plumboselite (Pb3O2(SeO3)) (space group Cmc21); a Pourbaix diagram (r²SCAN+rVV10, with tabulated energies of ions and oxides); highest proportion of atoms, excluding oxygen and hydrogen, that pass into solution or the gas phase between pH 5 and 9 and between 0.6 and 1 V: 100 %; volume ratio of oxygen-containing solid products to the parent phase at its least stable point within pH 5 to 9 and 0.6 to 1 V: 0.0; maximum aqueous decomposition free energy between pH 5 and 9 and between 0.6 and 1 V: 0.13 eV/atom; base-10 logarithm of the highest molal solubility between pH 5 and 9 and between 0.6 and 1 V: 0.00